When AgAl in #164 is calculated with DFT (PBEsol) (remark: without LO-TO splitting), the ω_max(Γ) is 331 cm^-1.

We ran DFT (PBEsol) on Ge2Si in #141 (+1% biaxial strain in the (001) plane) (remark: without LO-TO splitting) and found that its ω_max(Γ) is 394 cm^-1.

We ran DFT (PBEsol) on alpha-Sn in #227 (at 6 GPa) (remark: without LO-TO splitting) and found that its ω_max(Γ) is 212 cm^-1. When Sn (diamond cubic (alpha-Sn), Fd-3m) is measured, the highest zone-centre phonon is 198 cm⁻¹ (film, 300 K, Raman spectroscopy).

When alpha-GeTe in #160 (at 1.5 GPa) is calculated with PET-OMAD-S (machine-learned potential) (remark: without LO-TO splitting), the ω_max(Γ) is 89 cm^-1. When GeTe (rhombohedral ferroelectric, R3m) at ambient pressure is measured, the highest zone-centre phonon is 127 cm⁻¹ (Raman scattering).

When Ni3Cu3Sn2 in #187 is calculated with DFT (PBEsol) (remark: without LO-TO splitting), the ω_max(Γ) is 251 cm^-1.

We ran PET-MAD-S 1.6 (machine-learned potential) on hexagonal NbB2 (remark: without LO-TO splitting) and found that its ω_max(Γ) is 759 cm^-1.

We ran PET-OMat-S (machine-learned potential) on MoP in P-6m2 (+4.5% biaxial strain in the (10-10) plane, other dimensions held) (remark: without LO-TO splitting) and found that its ω_max(Γ) is 351 cm^-1. In the lab, unstrained MoP (P-6m2) shows a highest zone-centre phonon of 409 cm⁻¹ (single crystal, Raman at room temperature).

We ran DFT (PBEsol) on Zn2SeTe in P-4m2 (at 4 GPa) (remark: without LO-TO splitting) and found that its ω_max(Γ) is 224 cm^-1.

When wurtzite AlN in P63mc is calculated with PET-OMAD-S (machine-learned potential) (remark: without LO-TO splitting), the ω_max(Γ) is 712 cm^-1. As measured, AlN (F-43m) has a highest zone-centre phonon of 646 cm⁻¹ (film, infrared spectroscopic ellipsometry).

We ran MACE-MPA-0 (machine-learned potential) on TaNbMo2 in #10 (remark: without LO-TO splitting) and found that its ω_max(Γ) is 220 cm^-1.

When KF in Fm-3m (at 5 GPa) is calculated with DFT (PBEsol) (remark: without LO-TO splitting), the ω_max(Γ) is 239 cm^-1. When KF (Fm-3m) at ambient pressure is measured, the highest zone-centre phonon is 185.8 cm⁻¹.

We ran PET-OMat-S (machine-learned potential) on RuNbN in #129 (remark: without LO-TO splitting) and found that its ω_max(Γ) is 510 cm^-1.